formula, symmetry, functional, remark, result, lab value
CaPd₃P₁₆F₄₈, R3m, r²SCAN+rVV10, the magnetic order is undecided, largest atomic magnetic moment 0.22 μB; volume magnetization μ0M 0.02 T, -
Mg₅Al₇O₁₆, P2/m, r²SCAN+rVV10, the magnetic order is undecided, largest atomic magnetic moment 0.14 μB; volume magnetization μ0M 0.04 T; abs((N_↑ − N_↓)/(N_↑ + N_↓)) at EF 99 %, -
GaOsO4, I41md, DFT (r2SCAN), -, "largest atomic magnetic moment 1.18 μB; volume magnetization μ0M 0.00 T; abs((N_↑ − N_↓)/(N_↑ + N_↓)) at EF 0.00 %; lowest energy among non-FM spin configurations, referenced to FM -141 meV per magnetic atom", -
Pd₂F₅, P-1, DFT (r2SCAN), -, "largest atomic magnetic moment 1.21 μB; volume magnetization μ0M 0.00 T; lowest energy among non-FM spin configurations, referenced to FM -95 meV per magnetic atom", -
Ba₂₄CrSi₇O₄₀, I-4m2, DFT (r2SCAN), the magnetic order is undecided, "largest atomic magnetic moment 1.46 μB; volume magnetization μ0M 0.02 T; lowest energy among non-FM spin configurations, referenced to FM 0.0 meV per magnetic atom", -
BaMn2As2, I4/mmm, DFT (r2SCAN), -, "largest atomic magnetic moment 3.94 μB; volume magnetization μ0M 0.00 T; lowest energy among non-FM spin configurations, referenced to FM -441 meV per magnetic atom", "ordered moment 3.9 μB (ThCr2Si2 type, for Mn)"
LaFeNi₈Ge₄, Fmm2, DFT (r2SCAN), -, "largest atomic magnetic moment 2.79 μB; volume magnetization μ0M 0.00 T; abs((N_↑ − N_↓)/(N_↑ + N_↓)) at EF 0.00 %; lowest energy among non-FM spin configurations, referenced to FM -8 meV per magnetic atom", -
1T-chromium ditelluride, -, r²SCAN+U+rVV10, -, "largest atomic magnetic moment 3.27 μB; volume magnetization μ0M 0.00 T; abs((N_↑ − N_↓)/(N_↑ + N_↓)) at EF 0.00 %; lowest energy among non-FM spin configurations, referenced to FM -21 meV per magnetic atom", saturation moment per atom 0.7 μB (magnetisation)
Y16Mo15O48Te, P-1, r²SCAN+U, -, "largest atomic magnetic moment 1.70 μB; volume magnetization μ0M 0.02 T; lowest energy among non-FM spin configurations, referenced to FM -48 meV per magnetic atom", -
Zr₆Co₂N, C2/m, DFT (r2SCAN), the magnetic order is undecided, "largest atomic magnetic moment 0.95 μB; volume magnetization μ0M 0.11 T; abs((N_↑ − N_↓)/(N_↑ + N_↓)) at EF 0.00 %; lowest energy among non-FM spin configurations, referenced to FM 1 meV per magnetic atom", -
Ti3Mo2Si3, Amm2, DFT (r2SCAN), the magnetic order is undecided, largest atomic magnetic moment 0.13 μB; volume magnetization μ0M 0.04 T; abs((N_↑ − N_↓)/(N_↑ + N_↓)) at EF 3 %, -
GeMoO₄, I4₁md, r²SCAN+U, -, "largest atomic magnetic moment 1.13 μB; volume magnetization μ0M 0.37 T; lowest energy among non-FM spin configurations, referenced to FM 11 meV per magnetic atom", -